Calculated properties

Calculations on BeNaP in P63/mmc with DFT-r2SCAN yield a bulk modulus of 55 GPa.
With r2SCAN+rVV10, we obtain for monoclinic Cl3CsSn in P21/c a bulk modulus of 12 GPa.
Calculations on Nb3Ti5 in Pmm2 with DFT-r2SCAN yield a bulk modulus of 120 GPa.
Calculations on Al12Mg16Zn in I-43m (no spin) with DFT-r2SCAN yield a bulk modulus of 55 GPa.
Experimentally, Na2O (Fm-3m) has a bulk modulus of 55.6 GPa (synchrotron powder X-ray diffraction in a diamond anvil cell). Calculations on Na2O in Fm-3m with DFT-r2SCAN yield a bulk modulus of 53 GPa.
With DFT-r2SCAN, we obtain for orthorhombic CoLa2O4 a bulk modulus of 137 GPa.
With DFT-r2SCAN, we obtain for GeLaRh in Pnma a bulk modulus of 100 GPa.
With DFT-r2SCAN, we obtain for As4Ca3Pd7 in C2/m a bulk modulus of 102 GPa.
Calculations on Cd3Ga2Se6 in R3 with r2SCAN+rVV10 yield a bulk modulus of 38 GPa.
Calculations on F7Mn2Rb3 in I4/mmm with r2SCAN+U yield a bulk modulus of 52 GPa.
Experimentally, AlTi3 (P63/mmc) has a bulk modulus of 113 GPa. With DFT-r2SCAN, we obtain for L12 AlTi3 in Pm-3m a bulk modulus of 109 GPa.
With DFT-r2SCAN, we obtain for FPSr2 in Pmmn a bulk modulus of 49 GPa.
Calculations on Ga2O9Y4 in P21/c with DFT-r2SCAN yield a bulk modulus of 135 GPa.
With DFT-r2SCAN, we obtain for Co4Mn3Si in I4/mmm a bulk modulus of 220 GPa.
With DFT-PBEsol, we obtain for V2Ru3In in P4/mmm a bulk modulus of 218 GPa.
With DFT-r2SCAN, we obtain for Ca2IrO6Ru in P21/c a bulk modulus of 194 GPa.
Calculations on CrSCl in Pmmn with r2SCAN+rVV10 yield a bulk modulus of 37 GPa.
With r2SCAN+U, we obtain for O4Ti2V in C2221 a bulk modulus of 167 GPa.
With DFT-r2SCAN, we obtain for SrPd5 in P6/mmm a bulk modulus of 121 GPa.
Calculations on DyPtAl in Pnma with DFT-r2SCAN yield a bulk modulus of 124 GPa.
Calculations on Mg7N6Si in Ibam with DFT-r2SCAN yield a bulk modulus of 130 GPa.
Calculations on Ta8Ti in I4/mmm with DFT-r2SCAN yield a bulk modulus of 187 GPa.
Calculations on GaLaNi4 in P-6m2 with DFT-r2SCAN yield a bulk modulus of 138 GPa.
With DFT-r2SCAN, we obtain for NiSnTm in Pnma a bulk modulus of 103 GPa.